Computed values

lanthanum osmium germanide LaOsGe3 (space group I4mm), (103) face
functional: DFT (r2SCAN)
surface energy σ: 1.26 J/m2

BeSiSb2 (space group I-42d)
functional: r2SCAN+rVV10
E_form: 0.04 eV/atom

Ca2Ir2Zn intermetallic (space group Immm)
functional: DFT (PBEsol)
magnetic moment: 0.00 μB/atom

chalcopyrite ZnGeAs2 (space group I-42d)
functional: hybrid DFT (HSE06)
theoretical energy gap: 1.03 eV
expt.: band gap 1.15 eV

Th3Si2S (space group Immm)
functional: DFT (r2SCAN)
rigidity modulus: 51 GPa
Young's modulus: 131 GPa

cesium iodide CsI5 (space group Cmcm), (111) face
functional: r2SCAN+rVV10
surface energy σ: 0.15 J/m2

Sr3Cu2Sc2O5S2 (space group I4/mmm)
functional: DFT (r2SCAN)
average volume per atom: 15.3 Å³/atom
expt.: volume 15.42 Å³/atom (diffraction)

Ca2BiO2(AsO4) (space group Cmc21)
functional: DFT (r2SCAN)
bulk modulus K: 71 GPa

magnesium nickel oxide Mg2Ni3O8 (space group C2/m), Co replacing Ni (Co_Ni)
functional: r2SCAN, against HSE06's band edges
EC − ED: 1.46 eV
trap depth of the deepest defect level, relative to the nearest band edge: 1.15 eV
acceptor level above the VBM: 1.93 eV
classical carrier capture barrier ΔEb: 2.61 eV
acceptor PL peak energy: 1.30 eV

Nb4SiB (space group P4/mcc)
functional: DFT (r2SCAN)
bulk modulus K: 213 GPa

(100)-oriented cubic RuSe2 surface
functional: r2SCAN+rVV10
ionisation energy: 5.20 eV

indium niobium oxide InNbO3 (space group I41md), spin polarisation off
functional: hybrid DFT (HSE06)
E_form: -2.14 eV/atom

Ba2InNbO6 (space group Fm-3m), (311) surface
functional: r2SCAN+rVV10
surface energy σ: 1.48 J/m2

ZrPt8 (space group I4/mmm)
functional: r2SCAN+rVV10
E_form: -0.54 eV/atom

GeAs4Se7 (space group P-3m1)
functional: optB86b-vdW
magnetic moment: 0.00 μB/atom

thallium lead beryllium fluoride Tl2PbBe2F8 (space group R-3m)
functional: r2SCAN+rVV10, without spin-orbit coupling, averaged at 300 K, over all directions
average hole effective mass: 4.47 m0

δ′-SrSiO3 (space group P21/c), (100) surface
functional: DD-RSH-CAM, as a correction to r2SCAN
remark: about 1.6 eV less on a face of like energy
ionization energy (IE) calculated with the DD-RSH-CAM hybrid functional: 9.60 eV
EA (DD-RSH-CAM): 0.84 eV

lanthanum scandium oxide La2Sc2O5 (space group Imma)
functional: r2SCAN+rVV10
E_form: -3.53 eV/atom

AgBiTe2 (space group R-3m)
functional: r2SCAN+rVV10
energy cost of the most favourable interchange of two atoms of different species: 0.49 eV

Nb5Ga3 intermetallic (space group I4/mcm), (211) face
functional: DFT (r2SCAN)
work function Φ: 3.69 eV

Bi7TaSb24Se48 (space group Cm)
functional: r2SCAN+rVV10
remark: the magnetic order is undecided
maximum local moment m_max: 0.92 Bohr magnetons
magnetic polarization J: 0.00 T
magnitude of the spin polarization at the Fermi level: 0.00 %
magnetic energy difference ΔE = E_other − EFM (lowest-energy other order): -3 meV per magnetic atom

titanium niobium carbide TiNbC (space group P3m1), (10-11) face
functional: DFT (r2SCAN)
surface energy σ: 2.22 J/m2

LiLa2SbO6 (space group P21/c)
functional: DFT (r2SCAN)
average volume per atom: 12.9 Å³/atom
expt.: volume 12.81 Å³/atom (diffraction)

copper cadmium aluminum sulfide CuCdAlS3 (space group Cm), neutral Cu monovacancy (V_Cu)
functional: DFT (r2SCAN)
remark: unsure
total magnetic moment change ΔM upon vacancy formation: 0.00 Bohr magnetons

La7MgInAl7O24 (space group P1)
functional: DFT (r2SCAN)
E_form: -3.34 eV/atom

fergusonite LuNbO4 (space group C2/c), Cr replacing Lu (Cr_Lu)
functional: r2SCAN, against HSE06's band edges
EC − ED: 3.83 eV
acceptor level above the VBM: 3.94 eV
trap depth of the deepest defect level, relative to the nearest band edge: 1.40 eV
defect PL peak position: 2.72 eV
classical carrier capture barrier ΔEb: 1.67 eV

barium tungsten oxide Ba3W2O9 (space group R-3m)
functional: DFT (r2SCAN)
E_form: -2.92 eV/atom

Bi2O2Te (space group I4/mmm), C interstitial (C_i)
functional: the study of a defect (r2SCAN, against HSE06's band edges)
formation energy of the defect with the Fermi level at mid-gap, under growth conditions that favour it: 3.55 eV
interstitial formation energy at mid-gap (elemental reference): 2.81 eV

Ca3GeSi2O9 (space group P-1)
functional: hybrid DFT (HSE06)
magnetic moment: 0.00 μB/atom

SrSbSe3 (space group P212121)
functional: the study of doping limits (r2SCAN+rVV10, against HSE06's band edges)
n-type doping limit below the conduction band minimum: 0.09 eV
p-type pinning level E_pin − E_VBM: -0.04 eV

(311)-oriented SbSe2 surface (space group C2/m)
functional: r2SCAN+rVV10
surface energy σ: 0.35 J/m2

protactinium vanadium oxide PaV3O6 (space group R3)
functional: hybrid DFT (HSE06)
theoretical minimum direct energy gap: 1.87 eV
density: 6.84 g/cm³
energy relative to the most stable decomposition products: 37 meV per atom